DFT results

According to r²SCAN, hexagonal BaTiO3 in P63/mmc, hexagonal has a modulus of rigidity of 85.3 GPa, an elastic modulus of 216 GPa, a negative ratio of transverse to axial strain of 0.27, a ρ of 5.86 g cm⁻³, a bulk modulus of 155 GPa and a universal anisotropy index (5G_V/G_R + K_V/K_R − 6) of 0.21. Measurements on it find a density of 5.806 g/cm³ (hexagonal). Measurements on BaTiO3 (P4mm) find a shear modulus of 37 GPa (298 K), a Young's modulus of 118 GPa (298 K, commercial ceramic) and a Poisson's ratio of 0.3 (ceramic, poled, 5.55 g/cm3). Measurements on BaTiO3 (tetragonal perovskite, P4mm) find a bulk modulus of 124.6 GPa (290 K, high-pressure neutron powder diffraction).
At the r²SCAN level, O-form P2O5 shows an electron DOS effective mass of 0.55 m_e, an effective density of states in the conduction band at 300 K of 1e+19 cm^-3, an E_CB2 − E_CB1 of 1.61 eV, a hole effective mass m_p* of 9.8 m_e, a valence band DOS mass of 9.3 m_e and a N_v at 300 K of 7.1e+20 cm^-3.
At the r²SCAN level, La2PuO6 in Immm shows an absolute local spin moment on Pu including SOC of 1.97 μ_B and a total spin magnetic moment with spin-orbit coupling of 1.90 μB per formula unit.
At the r2SCAN+rVV10 level, Ba3Ge2As4 in C2/c, monoclinic shows a hole effective mass at 14 degrees from the direction perpendicular to the ab plane of 0.54 m_e, a hole effective mass at 14 degrees from the crystallographic a direction of 1.4 m_e and an effective mass of holes in the b direction of 2.6 m_e.
At the r²SCAN level, TiIrAl in P-62m, hexagonal shows a computed SOC-corrected band gap of 0.00 eV.
At the r2SCAN+rVV10 level, RbGdTe2 in R-3m shows an electron DOS effective mass of 1.1 m_e, an effective density of states in the conduction band at 300 K of 2.9e+19 cm^-3, an energy difference from the first conduction band to the next with the same spin of 0.17 eV, a hole effective mass m_p* of 0.61 m_e, a valence band DOS mass of 1.1 m_e and a N_v at 300 K of 3e+19 cm^-3.
According to r²SCAN, LaCo2B2N in I4/mmm, tetragonal has a Re(ε) at 633 nm of 2.6 and an imaginary permittivity ε″ at 633 nm of 21.
At the r²SCAN level, Sr3ScAl2O8 in C2/c, monoclinic shows a NN Al–O separation of 1.75 angstrom, a NN Sc–O separation of 2.06 angstrom and a NN Sr–O separation of 2.39 angstrom.
At the r2SCAN+U level, K2Mn(OH)6 in R-3, rhombohedral shows a m_e* in the ab plane of 3.9 m_e and an electron effective mass along [001] of 5.2 m_e.
At the r²SCAN level, K2Li4SbAs in Pmm2 shows an effective mass of electrons along the crystallographic b axis of 0.23 m_e, an electron effective mass along [001] of 0.32 m_e and an electron effective mass along [100] of 0.39 m_e.
At the HSE level, C12H9BrClN3O4 in P-1, triclinic shows a computed minimum direct band gap of 2.91 eV and a computed SOC-corrected band gap of 2.91 eV.
At the r²SCAN level, Sr7Al13 in P-3m1, trigonal shows a spectral width of the indefinite-permittivity range of 0.00 eV and a ⟨ε_2^inter⟩ (800–2500 nm) of 38.
According to r²SCAN, Cu2SeCl2 in C2/c, monoclinic has a mean net atomic charge of Cu from Bader analysis of 0.74 e, a mean net atomic charge of Se from Bader analysis of -0.31 e and a mean net atomic charge of Cl from Bader analysis of -0.58 e.
According to r2SCAN+U+rVV10, GdCrCl6 in C2, monoclinic has a formation energy from the elements of -1.97 eV/atom.
According to r²SCAN, Pd7In3 in C2/m has a modulus of rigidity of 49.0 GPa, an elastic modulus of 133 GPa, a negative ratio of transverse to axial strain of 0.35, a ρ of 11.1 g cm⁻³, a bulk modulus of 152 GPa and a universal anisotropy index (5G_V/G_R + K_V/K_R − 6) of 0.80.
According to r²SCAN, Ti2Pd3Cu2 in C2/m, monoclinic has a R at λ = 450 nm of 52 %, a R at λ = 550 nm of 55 %, a R at λ = 633 nm of 54 % and a R at λ = 650 nm of 54 %.